Calculated properties

Calculations on Na2Cd3Te4 (P-43m) with PET-OMat-S (machine-learned potential) yield a shear modulus (Hill average) of 6.09 GPa, a Young's modulus (Hill average) of 16.94 GPa, an elastic constant C11 of 34.30 GPa, an elastic constant C12 of 21.75 GPa and an elastic constant C44 of 5.97 GPa. Calculations on wurtzite InN (P63mc) with PW91 yield a shear modulus (Hill average) of 52.59 GPa, a Young's modulus (Hill average) of 138.0 GPa, an elastic constant C11 of 199.9 GPa, an elastic constant C12 of 94.36 GPa, an elastic constant C13 of 76.65 GPa and an elastic constant C33 of 206.6 GPa. Measurements on it find a C12 of 104 GPa (298 K). Measurements on InN (P63mc) find a C11 of 225 GPa (film, grazing-incidence inelastic x-ray scattering), a C13 of 108 GPa (film, grazing-incidence inelastic x-ray scattering) and a C33 of 265 GPa (film, grazing-incidence inelastic x-ray scattering). With optB88-vdW, we obtain for CaSnO3 (Pm-3m) (with the lattice vectors of SrSnO3) a shear modulus (Hill average) of 78.03 GPa, a Young's modulus (Hill average) of 191.8 GPa, an elastic constant C11 of 238.2 GPa, an elastic constant C12 of 57.73 GPa and an elastic constant C44 of 70.81 GPa. Measurements on unstrained CaSnO3 (Pnma) find a shear modulus of 88 GPa (powder, ultrasonic interferometry). With SevenNet-0 (machine-learned potential), we obtain for cinnabar-type CdTe (with the lattice vectors of HgTe) (remark: doubtful) a shear modulus (Hill average) of 11.34 GPa, a Young's modulus (Hill average) of 30.75 GPa, an elastic constant C11 of 49.07 GPa, an elastic constant C12 of 23.81 GPa, an elastic constant C13 of 29.39 GPa and an elastic constant C33 of 61.81 GPa. Experiment gives unstrained CdTe (F-43m) a shear modulus of 14.2 GPa. Experiment gives unstrained CdTe (cubic, F-43m) a Young's modulus of 36.52 GPa.